DFT results

ZnCuIrEu in R3m was studied in v2-sregTM, where its calculated energy band gap equals 0.00 eV.
Within RS-DDH, AlB₂N₃ in I-4m2 ((001) biaxial strain, ε = -0.5%) is found to have a calculated lowest direct band-gap energy E_dir of 5.492 eV.
Within SCAN+rVV10, Sn₂Mn₂Sr in I4/mmm is found to have a formation enthalpy of -0.43 eV atom⁻¹.
Within PBEsol, Ba3W2N6 in I4/mmm (remark: without LO-TO splitting) is found to have a highest phonon wavenumber at q = 0 (without LO–TO splitting) of 852 cm^-1.
ZnCd₄Mg₂S₇ in R3m was studied in PBEsol, where its bulk modulus K equals 62 GPa.
BaPbO3 in Imma was studied in HSE06, where its formation enthalpy equals -1.69 eV atom⁻¹.
Within PET-OMat-S (machine-learned potential), GaAu₃Ca₂ in Pmm2 (in the Ba₂Au₃Ga lattice) is found to have a min. optical phonon freq. at Γ (imag. as negative) of 18.65 cm^-1.
Within r2SCAN+rVV10, WO2Cl2 in Pmc21 (-1% biaxial strain in the (100) plane) is found to have a min. optical phonon freq. at Γ (imag. as negative) of 49.40 cm^-1.
Within PBEsol, Zn₄PdSr in P-6m2 is found to have a c33 of 142.1 GPa, a c44 of 34.56 GPa, a ν_H of 0.332, a longitudinal wave speed c_L in a polycrystal of 4.042 km/s, a transverse elastic wave velocity in the polycrystal of 2.025 km/s and a Debye temperature (elastic) of 258.7 K.
Within vdW-DF3-opt2, Zn₃MgGe₄As₈ in P1 (remark: doubtful: the gap is so narrow that the bands may be crossed or inverted) is found to have a calculated lowest direct band-gap energy E_dir of 0.088 eV.
Within r²SCAN, AuY in Cmcm is found to have a mean atomic volume of 23.8 Å3/atom. Experimentally, AuY (Pm-3m) has a volume of 22.54 Å³/atom (diffraction).
Sn₄Mg₂NaKO₁₀F₂ in C2/m was studied in PBEsol, where its total (electronic + ionic) dielectric constant equals 9.0.
Mg₆GeO₈ in Fm-3m (P = 12 GPa) was studied in PET-OMat-S (machine-learned potential), where its Tr(κ_L)/3 at 300 K equals 21.47 W/m-K and its κ_l,avg (300 K, no isotope scattering) equals 22.37 W/m-K.
Within r²SCAN, ordered In₀.₂₅Ga₀.₇₅P in P-43m (in the InGa₃As₄ lattice) is found to have a min. optical phonon freq. at Γ (imag. as negative) of 85.36 cm^-1.
Within LDA, GaKC₂O₆ in R-3 is found to have a calculated energy band gap of 3.95 eV.
Within PBEsol, PtTiGe in P6₃mc is found to have a DOS within ~0.2 eV of E_F of 0.336 states/eV per atom, a Voigt–Reuss–Hill shear modulus of 59.27 GPa, a VRH Young's modulus of 157.9 GPa, a c11 of 293.3 GPa, a c12 of 171.8 GPa and a c13 of 100.6 GPa.